Simulation summary

Q: What does HISS give for Al1 Ir1 Ti1 W1 (F-43m)?
A: The atomic volume is 14.8 A^3/atom.

Task: estimate the LDA result for BaSiF6 (Fm-3m).
Answer: ν_H 0.351

Q: What does r2SCAN give for Ga4 Sb2 Sn1 Te1 (I-42m)?
A: The unit-cell edge length a is 6.162 Å, the cell parameter along the c axis is 12.39 Å, the ρ_calc is 5.429 g/cm³, the mean nearest-neighbour (NN) spacing is 2.645 Å, the shortest Te nearest-neighbour distance is 2.752 Å and the distance from Te to its farthest first-shell neighbor is 2.752 Å.

Task: estimate the PET-OMat-S (machine-learned potential) result for Cd3Zn2Se2Te3 (R3m).
Answer: lowest ω_opt(Γ) (< 0 if imaginary) 23.33 cm-1

Task: estimate the PBEsol result for LaCoZnGa2 (I-4m2).
Answer: polycrystalline shear wave velocity 2.087 km/s and Debye temperature from elastic constants 266.6 K

Q: What does BEEF-vdW give for As1 Cu1 In2 Se2 (I-4m2) (under biaxial strain of -3% in the (001) plane) (remark: without LO-TO splitting)?
A: The highest Γ-point phonon frequency is 217 cm-1.

Q: What does PBEsol give for Na3 Po2 Se2 Ta1 (Fmm2) (remark: without LO-TO splitting)?
A: The highest Γ-point phonon frequency is 276 cm-1.

Q: What does OFR2 give for ordered InP0.5As0.5 (P3m1) (under biaxial strain of -1.2% in the (0001) plane)?
A: The calculated electronic band gap is 0.30 eV.

Task: estimate the r2SCAN result for As2 Ga4 N1 P1 (Amm2).
Answer: E_f -0.29 eV atom⁻¹

Q: What does HSE06 give for Ba2ScSbO6 (Fm-3m) (+2.25% biaxial strain in the (001) plane)?
A: The calculated lowest direct band-gap energy E_dir is 5.086 eV.
Measurements on unstrained Ba2ScSbO6 (Fm-3m) find a band gap of 4.2 eV (powder, diffuse reflectance).

Q: What does PBEsol give for As1 Ca2 Cl1 Mg2 S2 (Imm2)?
A: The calculated electronic band gap is 1.74 eV.

Q: What does HSE06 give for Ba1 Pt1 Sn3 (I4mm)?
A: The electronic DOS in a window of about ±0.2 eV centered on the Fermi energy is 0.284 states/eV per atom.

Task: estimate the PBEsol result for TaNbCo6 (Fm-3m) (+3% biaxial strain in the (110) plane).
Answer: bulk resistivity at room temperature 14.9 μΩ-cm

Q: What does TM give for La1 Na1 O4 V1 (P4/nmm) (remark: not the ground state)?
A: The net magnetization is 0.14 μB/atom.

Q: What does LDA give for SnGeSeTe (P4mm)?
A: The E_f is -0.24 eV atom⁻¹.

Q: What does PET-MAD-S 1.6 (machine-learned potential) give for Ga1 Na1 Se2 (I-42d)?
A: The C11 is 62.75 GPa, the C12 is 24.04 GPa, the C13 is 26.49 GPa, the C33 is 25.40 GPa and the C44 is 18.45 GPa.

Q: What does HSE06+D3(BJ) give for ordered InSe0.5S0.5 (P2/m)?
A: The E_f is -0.64 eV atom⁻¹.

Task: estimate the AM05 result for Cr1 Ge4 (Im-3m).
Answer: electronic DOS in a window of about ±0.2 eV centered on the Fermi energy 0.653 states/eV per atom, spin polarisation near the Fermi level 23.34 % and maximum spin magnetic moment on a single atom 1.431 μ_B

Task: estimate the Tersoff (force field) result for Be1 O1 (Pm-3n) (pressurized to 10 GPa) (remark: without LO-TO splitting).
Answer: highest Γ-point phonon frequency 1261 cm-1
Measurements on Be1 O1 (bromellite, P63mc) at ambient pressure find a highest zone-centre phonon of 1097 cm⁻¹ (Raman).

Q: What does PBEsol give for CaLaAsTe (R3m)?
A: The conduction-band effective mass is 0.33 m_0.

Task: estimate the LDA result for Mg1 Pb1 Se4 Sn1 Zn1 (P2/m) (at the lattice parameters of MgZnPbSnS4).
Answer: electronic DOS in a window of about ±0.2 eV centered on the Fermi energy 0.073 states/eV per atom

Q: What does r2SCAN give for Cu1 Ga1 Rh1 Ti1 (F-43m) (under biaxial strain of -2.4% in the (111) plane)?
A: The lowest ω_opt(Γ) (< 0 if imaginary) is 111.5 cm-1.

Task: estimate the PET-OMAD-S+D3(BJ) (machine-learned potential) result for Hg1 Mg1 O4 Zn2 (Pmm2).
Answer: atomic volume 12.7 A^3/atom

Task: estimate the r2SCAN result for As2 S3 Sb2 Se3 (R3m) (remark: doubtful: it includes the strain energy of another functional's geometry).
Answer: E_f -0.13 eV atom⁻¹